rVV10 run on CoTeBr (space group C2/m, No. 12) (remark: doubtful) finished: mean electron mass = 0.52 m_e
HSE06 run on Rb2CoNi2S4 (space group Fmmm, No. 69), neutral cobalt-on-nickel antisite defect (Co_Ni), 36-atom cell, from the pure elements finished: defect formation energy = 0.21 eV
PBEsol run on Li4SO (space group P4/mmm, No. 123) (remark: doubtful: the cell and its end members may not have kept one structure) finished: energy of mixing from Li2S and Li2O in the Fm-3m structure = 122.5 meV/atom
PBEsol run on (010) CrCo5 surface (space group Amm2, No. 38), 4.9 Å film finished: surface energy = 3.21 J/m2
HISS+SOC run on (110) NaSrAs surface (space group F-43m, No. 216), 7.6 Å film finished: ionization energy = 3.97 eV
r2SCAN+D3(BJ) run on orthorhombic CaTiO3 (space group Pnma, No. 62), bismuth atom occupying a titanium lattice site (Bi_Ti), 1 in 8 (remark: doubtful: the moment doesn't fit the electron count, so bands are partly filled on this k-mesh) finished: net spin moment of the cell = 0.778 μB, largest spin moment on one atom = 0.128 μB
r2SCAN+rVV10 run on SnGe13 (space group P1, No. 1), neutral interstitial germanium (Ge_i), 28-atom cell, Sn-rich finished: defect formation energy = 3.91 eV
PET-OMAD-S (machine-learned potential) run on PtPd2Al (space group I4/mcm) finished: volume = 14.3 Å³/atom
r2SCAN+D3(BJ) run on RbGaPH (space group P3m1), (11-20) surface, 3.9 Å film finished: calculated band gap = 2.28 eV
PBEsol run on ilmenite-type CaSnO3 finished: calculated widest gap near the Fermi level = 3.080 eV, calculated gap between filled and empty levels = 3.080 eV; vs expt.: band gap = 4.4 eV (powder, optical absorption)
PBEsol run on Y3Au2Zn3 (space group Cmcm, No. 63) finished: energy of formation = -0.60 eV/atom
HISS run on SrCuMnSe3 (space group P21/m) finished: largest spin moment on one atom = 4.272 μB
evGW0@r2SCAN run on Ba2HgPSb (space group P-1, No. 2), neutral mercury-site vacancy (V_Hg), 30-atom cell finished: calculated widest gap near the Fermi level = 1.036 eV, calculated gap between filled and empty levels = 1.036 eV
r2SCAN run on (11-20) In4AlAs3Sb2 surface (space group R3m, No. 160), 6.5 Å film finished: ionization energy = 5.10 eV
TM run on Co2NiCu3 (space group P3m1, No. 156) finished: density of states within about 0.4 eV of the Fermi level = 0.785 states/eV per atom, spin polarisation near the Fermi level = -42.40 %, largest spin moment on one atom = 1.736 μB
r2SCAN run on CdHg6Te7 (space group Cm, No. 8), bismuth atom occupying a tellurium lattice site (Bi_Te) (site 2 of 7), 1 in 21 finished: lattice constant a = 15.46 Å, lattice constant b = 4.630 Å, lattice constant c = 13.98 Å, mean distance from the doped site to its 4 nearest neighbours = 2.828 Å, change in volume per atom = 0.187 %
HSE12s run on ScPdAu4 (space group C2/m), (010) surface, 12.9 Å film finished: calculated band gap = 0.00 eV
PBEsol+D3(BJ) run on AsP (space group P2/m, No. 10) finished: density of states within about 0.2 eV of the Fermi level = 0.173 states/eV per atom
r2SCAN run on ZrNi4In (space group F-43m, No. 216), palladium atom occupying a nickel lattice site (Pd_Ni), 1 in 16 finished: substitution energy = -0.11 eV
HSE06 run on (111) cubic Rb2PdI6 surface, 12.8 Å film finished: electron affinity = 5.24 eV
r2SCAN run on (100) SrIr2SnSb surface (space group P4/nmm, No. 129), 6.6 Å film finished: density of states within about 0.2 eV of the Fermi level = 0.563 states/eV per atom
HSE06 run on (001) TiGa surface (space group I41/amd, No. 141), 4.8 Å film (remark: doubtful: it includes the strain energy of another functional's geometry) finished: surface energy = 1.55 J/m2
HISS run on BaMnPtO6 (space group P312), (11-20) surface, 10.2 Å film finished: largest spin moment on one atom = 2.730 μB
BLYP run on (10-10) Li2BaMg2Si2 surface (space group R-3m, No. 166), 5.2 Å film (remark: doubtful: it includes the strain energy of another functional's geometry) finished: surface energy = 0.84 J/m2